Calculated properties

According to r2SCAN+D3(BJ), molybdenum mononitride in P6₃/mmc (+1% strain applied along the [0001] axis) has a V/N of 10 Å^3/atom. Experimentally, unstrained MoN (P63mc) has a volume of 10.01 Å³/atom (diffraction).
According to HISS, SnIn₂CaO₆ in R3 (P = 12 GPa) has a V/N of 12 Å^3/atom.
According to DFT-PBEsol, cubic Laves phase Co₂Ta has a V/N of 12 Å^3/atom. Measurements on it find a volume of 12.59 Å³/atom (diffraction).
According to PET-OMAD-S (machine-learned potential), Hf₂C in R-3m has a V/N of 16 Å^3/atom.
According to r2SCAN+SOC, MoWV₂ in Fm-3m (P = 3 GPa) has a V/N of 14 Å^3/atom.
At the r2SCAN+D3(BJ) level, BeCsBrCl₂ in Cc shows a V/N of 29 Å^3/atom.
At the PET-OMat-S (machine-learned potential) level, ZrPtNiGa in P-6m2 shows a V/N of 16 Å^3/atom.
According to DFT-PBEsol, BiGaO3 in Cm has a V/N of 13 Å^3/atom.